{"formula": "tetragonal LiCuIn2Se4", "sg": "I-42m, no. 121", "xc": "HSE06", "calculated lowest direct band-gap energy E_dir [eV]": 1.335, "observed": "LiCuIn2Se4 (alloy, I-42d): band gap = 1.5 eV"}